First-principles data

antiperovskite potassium auride oxide, P = 4.5 GPa by GLLB-SC => calculated band gap 2.62 eV
zinc-blende beryllium sulfide (F-43m), uniaxial strain ∥ [111]: +1.5% by r2SCAN0 => calculated band gap 4.99 eV [observed: unstrained BeS (F-43m): band gap 5.5 eV]
wurtzite cadmium sulphide (P63mc) by LDA => calculated band gap 1.01 eV [observed: band gap 2.44 eV (hexagonal (wurtzite), powder, UV-Vis diffuse reflectance)]
Cs4ClF3 (Pm-3m) by HSE06@PBE => calculated band gap 6.68 eV
defect chalcopyrite HgAl2S4 by HSE06@PBE => calculated band gap 3.29 eV
calcium zinc phosphide (CaZn2P2) (P-3m1) by revPBE => calculated band gap 0.87 eV
rutile-type silica, P = 2 GPa by PBE => calculated band gap 5.37 eV [observed: SiO2 (P42/mnm) at ambient pressure: optical gap 8.75 eV (single crystal, 290 K, optical absorption threshold)]
zinc-blende ZnSe by MS2 => calculated band gap 1.68 eV [observed: band gap 2.6 eV (300 K)]
rhombohedral antimony, -2% biaxial strain parallel to (10-10) by r2SCAN => calculated band gap 0.00 eV [observed: unstrained Sb (amorphous): band gap 0.1 eV]
mercury telluride (F-43m), P = 4 GPa by HSE06 => calculated band gap 0.15 eV [observed: HgTe (F-43m) at ambient pressure: band gap 0.0 eV (300 K)]
calcium aluminum selenide (CaAl2Se4) (I-4) by HSE06@PBE => calculated band gap 3.88 eV
cristobalite-type boron phosphate (I-4), +2% biaxial strain parallel to (100) by PBEsol+D3 => calculated band gap 7.58 eV
sphalerite (zinc sulphide) by PBE => calculated band gap 2.02 eV [observed: band gap 3.68 eV (zinc blende, direct, bulk)]
rock-salt ZrN (Fm-3m), +3.6% biaxial strain in the (001) plane, other dimensions held by PBE => calculated band gap 0.00 eV [observed: unstrained ZrN (Fm-3m): band gap 0 eV (a metal, no gap)]
RbCaSb (P4/nmm) by HSE06 => calculated band gap 2.26 eV
Si2GeSn (Fmm2), uniaxial strain ∥ [010]: -1% by TPSS => calculated band gap 0.00 eV
BeTe (F-43m), -1.6% biaxial strain in the (001) plane by GW (G₀W₀@PBE) => calculated band gap 2.58 eV [observed: unstrained BeTe (F-43m): band gap 2.8 eV]
SiGe (P-3m1) by r2SCAN => calculated band gap 0.41 eV [observed: Si0.5Ge0.5 (alloy, amorphous): optical gap 1.43 eV (film, hydrogenated a-Si,Ge:H, about 50 at.% Ge, magnetron sputtered, Tauc plot)]
T2-MgAl2C2 by HSE06@PBE => calculated band gap 2.50 eV
RhRu intermetallic (P3m1), in the RhCu lattice by r2SCAN => calculated band gap 0.00 eV
potassium lithium bromide (KLiBr2) (P4/mmm) by PBE => calculated band gap 3.92 eV
sodium zinc germanide (NaZnGe) (P4/nmm), in the NaAlGe lattice by PBEsol => calculated band gap 0.00 eV
scandium indium nitride (ScInN2) (R-3m) by LDA => calculated band gap 0.91 eV
RuPtAgTa intermetallic (F-43m) by r2SCAN => calculated band gap 0.00 eV